Calculated properties

r²SCAN0 run on Zr2InC MAX phase [P63/mmc] finished: E_f = -0.91 eV atom⁻¹
vdW-DF2 run on MnP-type PtGe [Pnma] finished: E_f = -0.34 eV atom⁻¹ [expt.: formation enthalpy = -90.79 kJ/mol (direct synthesis calorimetry)]
r²SCANh run on rhombohedral CuFeO2 finished: E_f = -1.33 eV atom⁻¹ [expt.: formation enthalpy = -512.9 kJ/mol, or -1.329 eV/atom (298 K, Kubaschewski's thermochemical tables)]
revPBE run on CuMnO2 [C2/m, #12] finished: E_f = -1.13 eV atom⁻¹
rev-vdW-DF2 run on perite PbBiO2Cl finished: E_f = -1.41 eV atom⁻¹
B3LYP run on α-YAl3 finished: E_f = -0.53 eV atom⁻¹ [expt.: formation enthalpy = -186 kJ/mol (give or take 0.019, at 298 K, by high-temperature Calvet calorimetry)]
DFT (r2SCAN) run on iridarsenite (IrAs2) finished: E_f = -0.56 eV atom⁻¹
BLYP run on C15 HfV2 [Fd-3m] finished: E_f = 0.03 eV atom⁻¹
r²SCAN+rVV10 run on CeNi2Al3 [P6/mmm, #191] finished: E_f = -0.60 eV atom⁻¹
BLYP run on chiral clathrate Ba6Ge25 finished: E_f = -0.27 eV atom⁻¹
MS2 run on hexagonal Pd2Ge [P-62m, #189] finished: E_f = -0.60 eV atom⁻¹
r²SCAN+D4 run on TlAgSe2 [P-31m, #162] finished: E_f = 0.06 eV atom⁻¹
LAK run on β-Ga2Se3 [Cc, #9] finished: E_f = -0.72 eV atom⁻¹ [expt.: Ga2Se3 (phase not stated): formation enthalpy = -406 kJ/mol, or -0.841 eV/atom (298 K, emf cell)]
DFT (PBEsol) run on fluorite CdF2 finished: E_f = -2.17 eV atom⁻¹ [expt.: formation enthalpy = -700.4 kJ/mol (298 K, fluorine bomb calorimetry)]
DFT (r2SCAN) run on AlB2-type MnB2 finished: E_f = -0.34 eV atom⁻¹ [expt.: formation enthalpy = -94.1 kJ/mol (hexagonal, 298.15 K)]
r²SCAN+D4 run on tetragonal TlSe [I4/mcm, #140] finished: E_f = -0.38 eV atom⁻¹ [expt.: formation enthalpy = -61.1 kJ/mol (tetragonal, 298 K)]